- PbCaS2(11-20) surface (space group R-3m), 8.1 Å film: GGA-PBE E_vac − E_VBM 4.41 eV
- HgCdTe2(11-20) surface (space group P3m1), 9.2 Å film: HSEsol E_vac − E_VBM 5.77 eV
- tetragonal rutile tin dioxide(001) surface, 4.8 Å film: vdW-DF-cx E_vac − E_VBM 6.18 eV [measured: SnO2 (P42/mnm): ionisation energy 7.9 eV (valence band maximum relative to vacuum)]
- Al2InSb3(100) surface (space group I-4m2), 11.1 Å film: WC E_vac − E_VBM 4.73 eV
- CaH2O2 (space group P-3m1), sheet, 2 layers: r²SCAN+D3(BJ) E_vac − E_VBM 5.17 eV
- Mg2CdHg2S5 (space group I-4m2), (100) surface, 6.1 Å film: LDA (remark: doubtful: the cells may differ in a second way, such as a distortion that only some of them made, so their differences needn't come from the stated change) E_vac − E_VBM 5.88 eV
- stannite copper cadmium germanium selenide(100) surface, 14.3 Å film: r²SCAN E_vac − E_VBM 5.82 eV
- matlockite-type BaFCl(100) surface, 4.3 Å film: r²SCAN E_vac − E_VBM 7.50 eV
- ilmenite sodium bismuthate(11-20) surface, 11.2 Å film: r²SCAN E_vac − E_VBM 7.22 eV
- zinc-blende GaAs (space group F-43m), (110) surface, 6.1 Å film: GGA-PBEsol E_vac − E_VBM 5.03 eV [measured: ionisation energy 5.4 eV (single crystal, (110) face, cleaved surface, photoelectric yield spectra)]
- lead selenide, (001) surface slab, about 9 Å thick, with Ba for the outermost Pb: HSE E_vac − E_VBM 4.08 eV
- GaIn2Sb3Te9, 2D sheet: PBE0@PBE (remark: doubtful) E_vac − E_VBM 5.21 eV
- ZnHgTe2(11-20) surface (space group R3m), 4.4 Å film: WC E_vac − E_VBM 5.21 eV
- rock-salt tin(II) telluride(110) surface (space group Fm-3m), 4.5 Å film: r²SCAN E_vac − E_VBM 4.76 eV
- SnPb3O4 (space group I4mm), sheet, 2 layers: rev-vdW-DF2 (remark: doubtful) E_vac − E_VBM 4.96 eV
- Ge4SeS3, 2D sheet: LDA+SOC E_vac − E_VBM 5.03 eV
- In3PSb2(11-20) surface (space group P3m1), 6.7 Å film: GGA-PBE E_vac − E_VBM 4.68 eV
- α-lithium nitride(10-10) surface, 15.6 Å film: r²SCAN E_vac − E_VBM 2.81 eV
- cadmium germanium nitride(11-20) surface (space group P3m1), 9.8 Å film: GGA-PBEsol E_vac − E_VBM 5.00 eV
- Zn2SSe (space group R3m), (11-20) surface, 3.9 Å film: GGA-PBEsol E_vac − E_VBM 5.94 eV
- orthorhombic tin monoselenide (space group Pnma), 2D sheet, 3 layers: HSE06@PBE E_vac − E_VBM 4.62 eV [measured: SnSe (orthorhombic (GeS-type, Pnma)): ionisation energy 4.92 eV ((100) face, XPS secondary cut-off)]
- GeHfO4 (space group P21/m), (010) surface, 3.9 Å film: GGA-PBEsol E_vac − E_VBM 7.66 eV
- AlGa2Sb3(110) surface (space group C2221), 5.8 Å film: GGA-PBEsol E_vac − E_VBM 4.45 eV
- Ag2Se (space group Cmcm), (100) surface, 6.8 Å film: LAK E_vac − E_VBM 5.41 eV
- Bi2AlGa(11-20) surface (space group P3m1), 8.9 Å film: RPBE E_vac − E_VBM 4.30 eV
- silicon carbide(11-20) surface (space group P-6m2), 6.2 Å film: GGA-PBEsol E_vac − E_VBM 5.17 eV [measured: SiC (cubic, F-43m): ionisation energy 7 eV (photoemission threshold)]
- CaBaF4(11-20) surface (space group R-3m), 4.1 Å film: PW91 E_vac − E_VBM 6.91 eV
- pentalithium aluminate(010) surface (space group Pmmn), 6.4 Å film: PBE0@PBE E_vac − E_VBM 6.46 eV
- NbBiLi2O6(11-20) surface (space group R-3), 10.3 Å film: vdW-DF-cx E_vac − E_VBM 7.15 eV
- HgZnS2 (space group P3m1), (11-20) surface, 4.0 Å film: GGA-PBE E_vac − E_VBM 6.11 eV
- Al2PAs(010) surface (space group Cm), 6.0 Å film: PBE0@PBE E_vac − E_VBM 6.24 eV
- alpha-cadmium sulphate(100) surface (space group Pmn21), 13.0 Å film: HSE06@PBE E_vac − E_VBM 9.02 eV